zircon-type PaGeO4 was studied in HSE, where its calculated band gap equals 1.89 eV. Within HSE, Th(SeO3)2 (C2/m) is found to have a calculated least direct gap of 6.15 eV. monoclinic BiMnO3 (C2/c, No. 15) (gap: HSE06, wavelength: 589, thickness: 500) was studied in r²SCAN+U with independent particles and HSE06's gap, at long wavelengths, where its long-wave refractive index by independent particles equals 2.67 and its long-wave birefringence by independent particles equals 0.099. CsLaIrO6 (F-43m, No. 216) was studied in GGA-PBE, where its volume equals 17.7 Å³ per atom. Within r²SCAN+rVV10, CaMn2Bi2 (P-3m1, No. 164) is found to have an energy given off on taking up N2 of 3.39 eV per molecule. Ba3CeTe7 (Imm2, No. 44) was studied in HSE, where its calculated least direct gap equals 0.85 eV. Within r²SCAN, CoBO3 (R-3c, No. 167) is found to have a density of 5.01 g/cm³, an energy above competing phases of 42 meV/atom and a cohesive energy of 5.78 eV/atom. Cs3Sc2Cl9 (R3m) was studied in r²SCAN+rVV10, where its volume equals 29.5 Å³ per atom. As measured, Cs3Sc2Cl9 (R-3c) has a volume of 30.19 Å³/atom (diffraction). NaMnF3 (Pnma, No. 62) was studied in r²SCAN+U+rVV10, where its volume equals 12.4 Å³ per atom. Experiment gives it a volume of 12.76 Å³/atom (diffraction). Within r²SCAN+rVV10, CsKO2 (P-62m, No. 189) is found to have an energy of formation of -1.20 eV per atom. Rb3Mo2Br9 (R3m, No. 160) was studied in r²SCAN+rVV10, where its net moment equals 0.43 μB per atom. CaCu3Pt4O12 (Im-3, No. 204) was studied in GGA-PBE, where its largest atomic moment equals 0.51 μB, its magnetisation equals 0.16 T and its lead of parallel spins over the best other order equals 1 meV per magnetic atom. Within r²SCAN, CoF4 (Cmce, No. 64) is found to have a calculated least direct gap of 0.79 eV. Within GGA-PBE, CaP (P-62m, No. 189) is found to have a net moment of 0.00 μB per atom. Within r²SCAN+U, Li3V2O5 (P1, No. 1) is found to have a largest atomic moment of 1.40 μB, a magnetisation of 0.00 T and a lead of parallel spins over the best other order of -24 meV per magnetic atom. Mg2ZnS3 (C2/m, No. 12) was studied in r²SCAN+rVV10, where its net moment equals 0.00 μB per atom. Within GGA-PBE, NbO (P-6m2, No. 187) is found to have a density of 7.99 g/cm³, an energy above competing phases of 580 meV/atom, a cohesive energy of 6.49 eV/atom and a states at Fermi level of 0.54 per eV per atom. Experiment gives NbO (Pm-3m) a density of 7.3 g/cm³ (X-ray) and a cohesive energy of 7.3 eV per atom (heat of atomization of crystalline solid). Within r²SCANh, LiCaAlF6 (P312, No. 149) is found to have a calculated least direct gap of 10.04 eV, a density of 3.02 g/cm³ and an energy above competing phases of -19 meV/atom. Experimentally, LiCaAlF6 (P-31c) has an optical gap of 11.07 eV (VUV absorption edge at 112 nm). Experimentally, LiCaAlF6 (colquiriite, P-31c) has a density of 2.95 g/cm³ (calculated from X-ray cell). LiMn3P2 (P-4m2) was studied in r²SCAN (remark: the magnetic order is undecided), where its largest atomic moment equals 3.81 μB, its magnetisation equals 0.00 T, its size of the spin polarisation at Fermi level equals 0.0 % and its lead of parallel spins over the best other order equals -289 meV per magnetic atom. Tl5Tm2Bi3Te10 (C2/m) was studied in r²SCAN+rVV10, where its energy of formation equals -0.66 eV per atom. Within r²SCAN, Ba4S3Cl2 (Cmcm) is found to have a volume of 34.4 Å³ per atom. Within GGA-PBEsol, calcite-type AlBO3 is found to have a calculated band gap of 5.80 eV. Sc3AlO3N2 (P3m1, No. 156) was studied in r²SCAN, where its net moment equals 0.00 μB per atom. Within r²SCAN+rVV10, Na4TiS4 (I-42m, No. 121) is found to have a volume of 26.6 Å³ per atom. Within r²SCAN, FeCo (Fd-3m) is found to have an energy of formation of -0.10 eV per atom. Within r²SCAN+rVV10, KPd2O3 (R-3m) is found to have a net moment of 0.00 μB per atom. BaBeHBr3 (P2_1/c, No. 14) was studied in HSE06+D3, where its energy of formation equals -1.43 eV per atom. Within HSE, Ba3AsN (Pnma, No. 62) is found to have a calculated band gap of 1.07 eV. Within HSE, Ti2O3(SO4) (P6222) is found to have a volume of 13.7 Å³ per atom. BaMnPdAs2 (P4/mmm, No. 123) was studied in GGA-PBE, where its density equals 6.56 g/cm³, its energy above competing phases equals 39 meV/atom, its cohesive energy equals 3.77 eV/atom and its states at Fermi level equals 0.40 per eV per atom. CdZn(OH)4 (Cc, No. 9) was studied in HSE, where its calculated band gap equals 3.83 eV. Within HSEsol, K2AgSb (Cmcm, No. 63) is found to have a calculated band gap of 1.62 eV.